First-principles data

compound, symmetry, functional, cell volume per atom [Å^3/atom], expt.
silver pyrosilicate, P2/c, PET-MAD-S 1.6 (machine-learned potential), 13.4, volume = 13.57 Å³/atom (diffraction)
Cu3NiRu2W2, Cm, GGA-PBEsol, 12.8, -